[RPA@r2SCAN] CaK2Se2 in P-3m1: formation energy = -1.54 eV per atom
[DFT (LDA)] Pt2PdNi3 in P2/m: density of states within about 0.2 eV of the Fermi level = 1.677 states/eV per atom, spin polarisation near the Fermi level = -50.11 %, largest spin moment on one atom = 0.693 μB
[DFT-r2SCAN] Ru6Al5P in Immm: density of states within about 0.4 eV of the Fermi level = 0.561 states/eV per atom
[DFT-r2SCAN] ordered TiSe0.5S0.5 in P-3m1: volume = 16.0 Å³ per atom
[rVV10] SnAt2 in R-3m, on the lattice of PbAt2: hole mass (harmonic mean over directions) = 0.418 m_e
[rSCAN] MnAuPd in I4mm (remark: not the ground state): density of states within about 0.2 eV of the Fermi level = 0.425 states/eV per atom, mean Fermi velocity = 6.174 10⁵ m/s, spin polarisation near the Fermi level = -33.21 %, largest spin moment on one atom = 3.936 μB
[DFT-HSE06] AsLu6S4 in Cmcm: density of states within about 0.4 eV of the Fermi level = 0.395 states/eV per atom
[PBEsol+DMFT] TiSe in P63/mmc: largest lasting moment of a d shell in the paramagnet = 0.182 μB, largest instantaneous moment of a d shell = 1.651 μB, mass enhancement of the quasiparticles = 1.292
[DFT-HSE06] potassium lutetium sulfide (KLuS2) in R-3m: volume = 25.0 Å³ per atom; vs measured: volume 24.61 Å³/atom (301 K, diffraction)
[DFT-PBEsol] alpha-diplatinum silicide, -1% uniaxial deformation along [110]: calculated band gap = 0.00 eV
[DFT-HSE06] C4CoCsO4 in I-4, -1.5% (001) biaxial strain, out-of-plane dimension fixed: calculated band gap = 4.99 eV
[DFT-r2SCAN] Ag3Cu8 in C2/m: mean distance from the Ag site to its 12 nearest neighbours = 2.654 Å
[LAK] CuTa4W5 in P4/mmm (remark: doubtful: it includes the strain energy of another functional's geometry): formation energy = 0.10 eV per atom
[OFR2] MgCu5 in P-62m: volume = 12.3 Å³ per atom
[DFT-PBEsol] SnGeS4 in P-42c: elastic constant C33 = 40.14 GPa, elastic constant C44 = 21.98 GPa, Poisson's ratio (Hill average) = 0.311, longitudinal speed of sound in a polycrystal = 3.316 km/s, transverse speed of sound in a polycrystal = 1.738 km/s, elastic Debye temperature = 198.8 K
[DFT-HSE06] Al6AsP2Sb3 in P3m1: calculated band gap = 0.88 eV